Benchmark for SbTeI (C2/m)

Formation energy: calculated: DFT-PBE -0.235 eV/atom; rev-vdW-DF2 -0.226 eV/atom; HSE06+D3 -0.243 eV/atom; DFT-HSE06 -0.258 eV/atom; DFT (LDA) -0.213 eV/atom; DFT-r2SCAN -0.266 eV/atom; LAK -0.218 eV/atom; BEEF-vdW -0.243 eV/atom; HSEsol -0.255 eV/atom; r2SCAN0 -0.273 eV/atom; DFT-PBEsol -0.222 eV/atom; optB86b-vdW -0.228 eV/atom; PBE0 -0.263 eV/atom; PBE+D3 -0.223 eV/atom | measured: -55.9 kJ/mol, or -0.193 eV per atom (formation enthalpy, at 298 K, by electromotive force measurements)
Volume: calculated: optB88-vdW 36.41 Å³/atom; DFT-r2SCAN 37.79 Å³/atom; MS2 36.34 Å³/atom; BEEF-vdW 40.48 Å³/atom; vdW-DF3-opt2 35.06 Å³/atom; DFT-PBEsol 34.38 Å³/atom; r2SCAN-L 38.85 Å³/atom; PBE0 38.21 Å³/atom; DFT (LDA) 32.95 Å³/atom; rev-vdW-DF2 35.47 Å³/atom; DFT-PBE 39.76 Å³/atom; r2SCANh 37.66 Å³/atom; DFT-HSE06 38.43 Å³/atom; rVV10 36.92 Å³/atom | measured: 34.63 Å³/atom (diffraction)